Calculated properties

hexagonal AuZn5 (space group P-62m), under 10 GPa pressure | DFT-HSE06 (remark: without LO-TO splitting) | highest-frequency Γ mode without LO–TO splitting: 236 cm⁻¹
rhombohedral CsBaF3 (space group R3c) | r2SCAN+SOC | volume: 24.9 A^3/atom
orthorhombic NiSbSe (space group Pmn2_1) | DFT (LDA) | computed bandgap: 0.00 eV
PtNi4 (space group I4/m) | BLYP | DOS within ~0.2 eV of EF: 1.483 states/eV per atom | spin polarization around the Fermi energy: -74.42 % | maximum site-projected spin moment: 0.627 μ_B
CaAlBiO (space group P63mc) | DFT-r2SCAN | ΔEf: -1.67 eV per atom
tetragonal NiCu2Pt (space group P4/mmm) | HISS | DOS within ~0.2 eV of EF: 0.429 states/eV per atom | average band velocity magnitude at EF: 6.644 10⁵ m/s
monoclinic Sr6Ag3AlSn2 (space group C2) | DFT-HSE06 | computed bandgap: 0.00 eV
orthorhombic IrSbS (space group Pca2_1) | DFT-r2SCAN | unit-cell parameter a: 6.078 Å | length of lattice vector b: 6.066 Å | c-axis length: 6.079 Å | ρ: 10.26 g/cm³ | average nearest-neighbor distance ⟨dNN⟩: 2.459 Å; vs expt.: a = 6.025, b = 6.025, c = 6.025 Å (diffraction, on the paper's own axes); IrSbS (pyrite type, P213): density 10.45 g/cm³ (298 K, ordered, X-ray density)
Zn2SnSiAs3P (space group P1) | DFT-HSE06 | ρ: 4.846 g/cm³ | average nearest-neighbor distance ⟨dNN⟩: 2.372 Å | unit-cell parameter a: 5.691 Å | length of lattice vector b: 5.707 Å | c-axis length: 6.903 Å | As–neighbour distance averaged over the 4 closest atoms: 2.482 Å
ScCuSe2 (space group P-421m) | DFT-r2SCAN | direction-averaged hole mass mh (harmonic mean): 0.686 mₑ
rhombohedral BaSr2Lu4O9 (space group R3) | DFT-r2SCAN | ρ: 7.722 g/cm³ | average nearest-neighbor distance ⟨dNN⟩: 2.242 Å | unit-cell parameter a: 5.906 Å | c-axis length: 24.70 Å | Ba–neighbour distance averaged over the 3 closest atoms: 2.736 Å | Sr–neighbour distance averaged over the 3 closest atoms: 2.512 Å
tetragonal In4SnS3 (space group I4/mmm), keeping the In4GeS3 lattice | DFT-r2SCAN | average nearest-neighbor distance ⟨dNN⟩: 2.771 Å | Sn-site bond length averaged over the 6 nearest neighbours: 2.836 Å
Zn (space group Fm-3m) | DFT-PBEsol | DOS within ~0.2 eV of EF: 0.317 states/eV per atom | isotropically averaged Drude plasma energy: 11.75 eV | orientationally averaged ρλ figure of merit: 5.721 10⁻¹⁶ Ω m²; vs expt.: Zn (P63/mmc): plasma energy 10 eV
Na2GeTeO6 (space group R-3), on the lattice of Na2TiTeO6 | CAM-B3LYP+SOC (remark: without LO-TO splitting) | highest-frequency Γ mode without LO–TO splitting: 822 cm⁻¹
rhombohedral Na2YInI6 (space group R3) | DFT-PBEsol | second-order elastic constant C44: 6.56 GPa | ν_VRH: 0.353 | aggregate compressional wave velocity VP: 2.189 km s⁻¹ | transverse wave speed cT in a polycrystalline solid: 1.043 km s⁻¹ | Debye temperature derived from elastic moduli: 102.3 K
trigonal SrInFeF6 (space group P3m1), keeping the BaInFeF6 lattice | DFT-HSE06 | average nearest-neighbor distance ⟨dNN⟩: 2.072 Å | Sr-site bond length averaged over the 12 nearest neighbours: 2.988 Å